Mo2CoNiSi8 [P2/m] (at 12 GPa) was studied in SCAN, where its average volume per atom equals 13.3 Å3/atom. LaAlO3 [P3m1] was studied in GW (G₀W₀@PBE), where its calculated min. direct gap equals 3.832 eV. When LaAlO3 (perovskite, R-3c) is measured, the band gap is 5.6 eV. Ag2CO3 [P-1] (on the lattice of Na2CO3) was studied in revPBE+D3, where its hole effective mass (harmonic mean over directions) equals 1.386 m₀. 2H-Au was studied in DFT (PBEsol), where its longitudinal wave velocity of the polycrystalline aggregate equals 3.335 km/s, its isotropic aggregate VS equals 1.254 km/s and its elastic Debye temperature θD equals 164.7 K. As measured, Au (Fm-3m) has a transverse speed of sound of 1200 m/s, or 1.2 km/s (293 K, hard-drawn) and a Debye temperature of 175 K (Bloch-Grüneisen fit to resistivity). As measured, Au (phase not stated) has a longitudinal speed of sound of 3.24 km/s (bulk (plate) velocity). Ba₂TiRuO₆ [Fm3̄m] was studied in DFT (PBE), where its electronic DOS in a window of about ±0.2 eV centered on the Fermi energy equals 0.246 states/eV per atom, its electron spin polarization in an energy window around EF equals -85.81 % and its highest spin moment of any atom equals 1.348 μB. Sr₂TiNbO₆ [I4/m] ((001) plane strained biaxially by +3%) was studied in DFT (PBE), where its average volume per atom equals 13.3 Å3/atom. Ga [Cmce] (external pressure of 8 GPa) was studied in DFT-LDA (remark: without LO-TO splitting), where its highest optical phonon frequency at Γ equals 288 cm-1. Experiment gives Ga (Cmce) at ambient pressure a highest zone-centre phonon of 246 cm⁻¹ (Raman scattering). SnSeTe [P3m1] was studied in r²SCAN+rVV10, where its electronic DOS in a window of about ±0.2 eV centered on the Fermi energy equals 0.367 states/eV per atom and its average Fermi velocity equals 5.838 10⁵ m/s.